Simulation summary

[QSGW] β-tellurium(VI) oxide, substitutional Se on the Te site, 1 in 8: calculated widest gap near the Fermi level = 3.909 eV, calculated gap between filled and empty levels = 3.909 eV; vs measured: undoped TeO3 (VF3-type rhombohedral (phase I, beta-TeO3), R-3c): band gap = 3.25 eV (powder)
[r2SCAN] alpha-germanium(II) selenide (Pnma), substitutional Br on the Se site, 1 in 16: calculated widest gap near the Fermi level = 0.814 eV, calculated gap between filled and empty levels = 0.000 eV; vs measured: undoped GeSe (Pnma): band gap = 1.0 eV (single crystal, optical absorption)
[HSE06] WSTe (Cm), neutral S-site vacancy (site 3 of 4), 24-atom cell: calculated widest gap near the Fermi level = 0.607 eV, calculated gap between filled and empty levels = 0.607 eV
[HSE06] Pb4S3Se (Fmm2), substitutional Bi on the Pb site (next to 5 S and 1 Se), 1 in 16: calculated widest gap near the Fermi level = 0.590 eV, calculated gap between filled and empty levels = 0.000 eV